Computed values

Calculations on a (1 0 0)-oriented ZrSnO3 surface (Amm2) with r²SCAN+rVV10 yield an ionization potential of 5.96 eV.
With HSEsol, we obtain for La2ZnO4 (Pnma) a calculated least direct gap of 4.35 eV, a density of 5.76 g/cm³ and an energy above competing phases of 43 meV/atom.
With DFT-r2SCAN, we obtain for InTaO4 (C2/c) a static dielectric constant of 26.4.
With DFT-r2SCAN, we obtain for the (110) surface of Ni2NbAl (Fm-3m) (no spin) a work function of 4.33 eV.
With the study of doping limits (r²SCAN, against HSE06's band edges), we obtain for AgZnInTe3 (Cm) a n-type doping limit below the conduction-band bottom of 0.17 eV, a p-type doping limit above the valence-band top of -0.07 eV and a lower doping limit of -0.07 eV.
With DFT-HSE06, we obtain for Ag3Cu3P2S8 (P1) a calculated least direct gap of 2.50 eV. As measured, Ag1.5Cu1.5PS4 (alloy, Pmn21) has a band gap of 2.37 eV (diffuse reflectance).
With r²SCAN+rVV10, we obtain for CuZn3InS5 (C2221) a shear modulus of 32 GPa and a Young's modulus of 84 GPa.
Calculations on F on O's site in Sm2As4O9 (P-1) with the study of a defect in HSE06 (with r²SCAN's lattice and size correction) (remark: 4f levels left out) yield a defect's donor level by HSE06, below the conduction-band bottom of 2.06 eV, a defect's acceptor level by HSE06, above the valence-band top of 3.07 eV and a defect's deepest level by HSE06, from the nearer band edge of 2.06 eV.
Calculations on a (0 1 0)-oriented Zn3Se2S surface (Cc) with DFT-r2SCAN (remark: on (010), next to Se and Zn) yield a barrier to splitting adsorbed H2 in r2SCAN of 1.13 eV, a barrier to splitting gaseous H2 in r2SCAN of 1.072 eV, an energy of H2's fragments side by side in r2SCAN of 0.95 eV and a transition-state energy for splitting H2 in r2SCAN of 1.07 eV.
Calculations on a (1 1 1)-oriented Ni3ZnC surface (Pm-3m) (without spin polarization) with DFT-r2SCAN yield a work function of 5.24 eV.
With DFT-r2SCAN, we obtain for AgSc5S8 (C2/m) a shear modulus of 41 GPa and a Young's modulus of 102 GPa.
Calculations on the (10-10) surface of Mn5Sn3 (P63/mcm) with RPBE yield an adsorption energy of H by RPBE of -0.12 eV.
With r²SCAN+rVV10, we obtain for the (101) surface of CNSOF5 (P-1) a surface energy of 0.12 J/m².
Calculations on Y4Ga2O (I4/mmm) with r²SCAN+rVV10 yield a bulk modulus of 79 GPa.
With DFT-r2SCAN, we obtain for interstitial Br in Hf5CN4 (R-3m) a change of the cell's net moment with one Br atom added of 0.00 μB.
With r²SCAN+rVV10, we obtain for HgZn2Te2Se (Cmc21) a density of 6.53 g/cm³, an energy above competing phases of 47 meV/atom and a cohesive energy of 2.41 eV/atom.